Computed values

| formula | symmetry | system | method | atomic volume [A^3/atom] | measured |
|---|---|---|---|---|---|
| TiVN2 | R-3m | - | optPBE-vdW | 9.2 | - |
| CO2 | Pbcn, no. 60 | pressurized to 1.5 GPa | rev-vdW-DF2 | 12.9 | CO2 (Pa-3) at ambient pressure: volume 14.82 Å³/atom (150 K, diffraction) |
| Al3InAs2P2 | P3m1, no. 156 | - | GFN1-xTB (tight binding) | 22.7 | - |
| Nb2Hf2C3 | C2/m, no. 12 | - | r²SCAN | 13.4 | - |
| Zr2LaNaO6 | Pmn21, no. 31 | - | r²SCAN | 13.5 | - |
| YSb2O4Cl | P4/mmm, no. 123 | - | N12 | 15.2 | - |
| As2O3 | R3m | -1% uniaxial strain along [1-100] | r²SCAN+D3(BJ) | 17.9 | unstrained As2O3 (P21/c): volume 15.30 Å³/atom (diffraction) |
| Mg3SSe2 | P3m1, no. 156 | - | GGA-PBEsol | 24.9 | - |
| AgCu5P | P4/mmm, no. 123 | - | SOGGA | 12.8 | - |
| In2Au | Pnma, no. 62 | +2% (010) biaxial strain | GGA-PBEsol | 22.2 | unstrained In2Au (Fm-3m): volume 22.91 Å³/atom (diffraction) |
| CaMnF6 | R-3 | - | r²SCAN | 13.6 | - |
| TiHfCa2O6 | P4/mbm, no. 127 | - | GGA-PBEsol | 11.9 | - |
| InCu2BiCo2 | P3m1, no. 156 | - | GGA-PBEsol | 15.2 | - |
| CsKUBr6 | F-43m | - | r²SCAN | 37.6 | - |
| CSe2 | Pna21 | - | r²SCAN+rVV10 | 29.2 | - |
| Sn2SeSO10 | C2, no. 5 | - | GGA-PBEsol | 13.8 | - |